We ran PBE on Ti4CN3 (Pm-3m) (using the Zr4CN3 cell parameters) and found that its calculated band gap is 0.00 eV. When YH2F (P4/mmm) is calculated with HSE06@PBE, the calculated band gap is 3.76 eV. When CdSiO3 (R32) (using the ZnSiO3 cell parameters) is calculated with HSE06@PBE, the calculated band gap is 4.48 eV. Measurements on unstrained CdSiO3 (P21/c) find a band gap of 5.1 eV (powder, 10 K, synchrotron UV-VUV luminescence excitation edge). We ran r2SCAN on BeLa2Sb2Te (P-6m2) and found that its calculated band gap is 0.94 eV. When PtCu3Al6 (Pm) (+2% uniaxial strain along [001]) is calculated with PBEsol, the calculated band gap is 0.00 eV. We ran PBEsol on ZrSiO4 (I4_1md) (using the GeSiO4 cell parameters) and found that its calculated band gap is 3.33 eV. In the lab, unstrained ZrSiO4 (phase not stated) shows a band gap of 6.5 eV. We ran revTPSS on YNi2Si2 (I4/mmm) and found that its calculated band gap is 0.00 eV. We ran HSE06@PBE on cubic ZnS and found that its calculated band gap is 3.31 eV. When ZnS (F-43m) is measured, the band gap is 3.6 eV (sphalerite).